DFT results

rev-vdW-DF2 gives FeCl2 [R-3m] a K$_{0}$ of 28 GPa. In the lab, it shows a bulk modulus of 35.3 GPa.
DFT (r2SCAN) predicts that Mg$_{2}$NiCd [Fm$\bar{3}$m, cubic] has a K$_{0}$ of 72 GPa.
DFT (PBEsol) gives KSrSb [P4/nmm, tetragonal] a K$_{0}$ of 16 GPa.
PET-OMat-S (machine-learned potential) gives SrZrO$_{3}$ [R$\bar{3}$, rhombohedral] a K$_{0}$ of 113 GPa. As measured, SrZrO3 (Pnma) has a bulk modulus of 157 GPa (powder, quoted from McKnight et al. and Knight and Bull).
rVV10 predicts that HfNbS$_{4}$ [P$\bar{3}$m1, trigonal] has a K$_{0}$ of 43 GPa.
DFT (PBEsol) predicts that Ga$_{2}$Al$_{5}$As$_{4}$Bi$_{3}$ [R3m, rhombohedral] (in the Ga$_{2}$Al$_{5}$P$_{4}$Bi$_{3}$ lattice) has a K$_{0}$ of 72 GPa.
MACE-MPA-0 (machine-learned potential) gives Mg$_{2}$Sc$_{2}$O$_{5}$ [P6$_{3}$/mmc, hexagonal] a K$_{0}$ of 129 GPa.
SevenNet-l3i5 (machine-learned potential) predicts that Cr4CoRh [F-43m] has a K$_{0}$ of 203 GPa.
PET-OMat-S (machine-learned potential) gives Zr4WMn5 [P4/mmm] (on the lattice of Ti4WMn5) a K$_{0}$ of 308 GPa.
DFT-LDA gives ordered In$_{0.8}$Ga$_{0.2}$P [I$\bar{4}$, tetragonal] a K$_{0}$ of 75 GPa.
DFT-LDA predicts that In$_{2}$BiTe [R$\bar{3}$m, rhombohedral] has a K$_{0}$ of 55 GPa.
PET-OMAD-S+D3(BJ) (machine-learned potential) predicts that BeMg$_{3}$TeS$_{3}$ [Amm2, orthorhombic] has a K$_{0}$ of 59 GPa.